According to PBEsol, TaNiSi2 (space group I4/mmm, #139) has a lattice parameter a of 3.634 Å, a lattice constant c of 8.037 Å, a mass per unit volume of 9.257 g cm⁻³, an avg. NN distance rNN of 2.569 Å, a minimum first-shell distance around Si of 2.569 Å and a distance from Si to its farthest first-shell neighbor of 2.709 Å.

According to r2SCAN, NbN (space group Fm-3m) (at 12 GPa) has a cell volume per atom of 10.4 Å³/atom. Experimentally, NbN (Fm-3m) at ambient pressure has a volume of 10.52 Å³/atom (diffraction).

At the GFN1-xTB (tight binding) level, ordered Ga0.75Al0.25Sb0.25As0.75 (space group Pm, #6) shows an arithmetic mean of the Voigt and Reuss shear moduli of 26.51 GPa, an aggregate Young's modulus Y (VRH) of 69.05 GPa, a VRH Poisson's ratio of 0.302, an empirical Vickers hardness estimate of 4.003 GPa, an isotropic aggregate VP of 4.356 km s⁻¹ and a transverse acoustic velocity vT in polycrystalline form of 2.318 km s⁻¹.

According to LDA, NaTl-type LiIn has a DOS near EF (about ±0.2 eV) of 0.208 states/eV per atom and a mean Fermi velocity ⟨vF⟩ of 6.413 10⁵ m/s.

According to PW91, zinc-blende CdTe (space group F-43m) (remark: without LO-TO splitting) has an ω_max(Γ) of 131 cm⁻¹. In experiments on CdTe (F-43m), the highest zone-centre phonon is 141 cm⁻¹ (Raman scattering).

According to PBEsol, ordered Sr0.5Ca0.5 (space group R-3m, #166) has a ΔEf of 0.02 eV/atom.

At the PBE level, Ti4Si3Ge (space group P2/m) (-0.5% biaxial strain in the (001) plane) shows a lattice parameter a of 4.352 Å, a cell parameter along the b axis of 3.634 Å, a lattice constant c of 7.624 Å, a mass per unit volume of 4.811 g cm⁻³, an avg. NN distance rNN of 2.620 Å and a minimum first-shell distance around Ge of 2.672 Å.

At the PBEsol level, Zr3Mo4CrN8 (space group P3m1, #156) (+1.6% uniaxial strain along [0001]) (remark: doubtful) shows an average transverse strain of -0.485 %.

At the LDA level, ordered Hf0.75Zr0.25S1.5Se0.5 (space group Pm, #6) (+3% biaxial strain in the (001) plane) shows a me* of 0.51 m₀.

At the PBE level, zinc-blende hafnium mononitride (remark: doubtful: it includes the strain energy of another functional's geometry) shows a ΔEf of -1.45 eV/atom. In the lab, HfN (Fm-3m) shows a formation enthalpy of -373.6 kJ/mol (298.15 K).

According to PBEsol, Zr2VRu3Si3 (space group Amm2) (+4.5% uniaxial strain along [001]) has a lattice parameter a of 3.530 Å, a cell parameter along the b axis of 11.08 Å, a lattice constant c of 6.919 Å, a mass per unit volume of 7.620 g cm⁻³, an avg. NN distance rNN of 2.517 Å and a minimum first-shell distance around Si of 2.354 Å.

At the PBE+D3(BJ) level, AuGaH4 (space group Cmmm, #65) shows a DOS near EF (about ±0.2 eV) of 0.034 states/eV per atom.

According to GFN1-xTB (tight binding), zinc-blende AlP (space group F-43m) has a compression modulus of 71 GPa. Experimentally, AlP (F-43m) has a bulk modulus of 95 GPa.

According to r2SCAN+rVV10, antiperovskite La3InO (space group Pm-3m) has a compression modulus of 73 GPa.

At the PBE level, Ti3SeS2 (space group P-6m2, #187) (+1% uniaxial strain along [0001]) shows an average transverse strain of -0.287 %.

At the LDA level, Au2Ga (space group P6_3/mmc, #194) shows a DOS near EF (about ±0.2 eV) of 0.316 states/eV per atom.

At the PBE+U level, HgNiC2O6 (space group R-3, #148) shows a lattice parameter a of 4.867 Å and a lattice constant c of 16.08 Å.

At the PBEsol level, Sc2LuAlO6 (space group P-6m2) (+3% uniaxial strain along [0001]) (remark: doubtful) shows a reciprocal of the direction-averaged inverse hole effective mass of 1.061 m₀.

At the PBE level, LiPbTiH6 (space group F-43m) (+2% biaxial strain in the (001) plane) shows a calculated band-gap energy of 0.00 eV.

According to PBEsol, hafnium orthosilicate (HfSiO4) (space group Cmmm, #65) (+3% shear strain between [010] and [100]) has a lowest zone-center optical phonon frequency (negative if imaginary) of 145.4 cm⁻¹ and a mean high-frequency relative permittivity of 4.324. In experiments on unstrained HfSiO4 (phase not stated), the electronic permittivity is 3.8.

At the vdW-DF-C09 level, Ge2S3Se (space group P3m1) shows a DOS near EF (about ±0.2 eV) of 0.159 states/eV per atom.

According to LDA, Lu2Si3O9 (space group P6_3/mcm, #193) has a ΔEf of -3.43 eV/atom.

At the PET-OMat-S (machine-learned potential) level, PbTiO3 (space group P63/mmc) (on the lattice of BaTiO3) (remark: without LO-TO splitting) shows an ω_max(Γ) of 749 cm⁻¹. In experiments on unstrained PbTiO3 (tetragonal perovskite, P4mm), the highest zone-centre phonon is 626.8 cm⁻¹ (ceramic, 300 K, unpolarised Raman).

According to PBE, Pb2CdSeTe2 (space group I4mm, #107) has a ΔEf of -0.40 eV/atom.

According to AM05, ordered CuIn0.5Al0.5O2 (space group C2/m, #12) has a calculated band-gap energy of 0.97 eV.

According to RPBE, Ge2Au2Te5 (space group P-3m1, #164) (remark: doubtful) has a DOS near EF (about ±0.2 eV) of 0.394 states/eV per atom.

According to SevenNet-l3i5+D3(BJ) (machine-learned potential), GaAlB2N4 (space group Amm2) has a lowest zone-center optical phonon frequency (negative if imaginary) of 184.4 cm⁻¹.

At the HSE03 level, zirconium oxide (ZrO2) (space group P4_2/nmc, #137) (at 1.5 GPa) shows a calculated band-gap energy of 5.46 eV. As measured, ZrO2 (tetragonal, P42/nmc) at ambient pressure has a band gap of 5.8 eV.

At the PET-OMat-S (machine-learned potential) level, Ba2Cu3As2O2 (space group I4/mmm) shows a cell volume per atom of 18.7 Å³/atom.

According to PBE, In2AlN3 (space group P3m1, #156) (+2% biaxial strain in the (0001) plane) has a (0001) out-of-plane strain of -1.266 %.

At the PET-MAD-S 1.6+D3(BJ) (machine-learned potential) level, YScN2 (space group C2/m, #12) (+3% biaxial strain in the (001) plane) shows a total energy per atom referenced to zero strain of 26.00 meV/atom and a mean in-plane stress (negative in compression) of 10.10 GPa.

According to PBEsol, ordered W0.5Mo0.5Al5 (space group P312, #149) (-1% biaxial strain in the (0001) plane) has a DOS near EF (about ±0.4 eV) of 0.189 states/eV per atom, a total energy per atom referenced to zero strain of 2.923 meV/atom and a mean in-plane stress (negative in compression) of -3.061 GPa.